Simulation summary

- InGa₂BSb₄ (space group #156): GGA-PBE volume 28.5 Å³ per atom
- GaAlN2 (space group P3m1), +1.5% biaxial strain in the (0001) plane: r²SCAN mean electronic relative permittivity 4.827, long-wavelength refractive index (mean over directions) 2.197, birefringence (extraordinary less ordinary index) 0.016 [lab value: Al0.5Ga0.5N (alloy, P63mc): electronic permittivity = 4.4 (film, in the basal plane, infrared ellipsometry)]
- GeSi4C4Sn (space group Imm2): GGA-PBE longest distance from C to its first shell of neighbours 1.961 Å
- IrCuAl₂ (space group #123): MS2 density of states within about 0.2 eV of the Fermi level 0.272 states/eV per atom, mean Fermi velocity 7.157 10⁵ m/s
- Li₂AuGa (space group #216): r²SCAN lowest optical phonon at the zone centre (negative if imaginary) 129.2 cm⁻¹
- ordered Mg₀.₇₅Zn₀.₂₅O (space group #123): MACE-MPA-0 (machine-learned potential) shear modulus (Hill average) 97.55 GPa, Young's modulus (Hill average) 241.7 GPa, energy relative to the P3m1 structure -26.94 meV/atom, Poisson's ratio (Hill average) 0.239, longitudinal speed of sound in a polycrystal 8.147 km/s, transverse speed of sound in a polycrystal 4.771 km/s
- Cs2CuF4 (space group I4/mmm), at 2 GPa: MACE-MPA-0 (machine-learned potential) volume 18.8 Å³ per atom
- Ruddlesden-Popper barium orthostannate (space group #139): CHGNet 0.3.0+D3(BJ) (machine-learned potential) lowest optical phonon at the zone centre (negative if imaginary) 73.63 cm⁻¹
- SnSSe (space group #9), -1.6% uniaxial strain along [010]: GLLB-SC (remark: doubtful) hole mass (harmonic mean over directions) 0.657 m_e
- CdTi₂SnO₆ (space group #146), +1.8% shear strain between [0001] and [11-20]: SevenNet-0 (machine-learned potential) energy relative to the unstrained cell 0.290 meV/atom, shear stress 0.386 GPa
- ordered Cd₀.₅Zn₀.₅S (space group #156), on the lattice of CdZnSe2: PET-MAD-S 1.6 (machine-learned potential) lowest optical phonon at the zone centre (negative if imaginary) 62.20 cm⁻¹
- Sr₂InTaO₆ (space group #225): AM05 calculated smallest direct gap 4.264 eV [lab value: Sr2InTaO6 (P21/c): band gap = 3.84 eV (powder, diffuse reflectance)]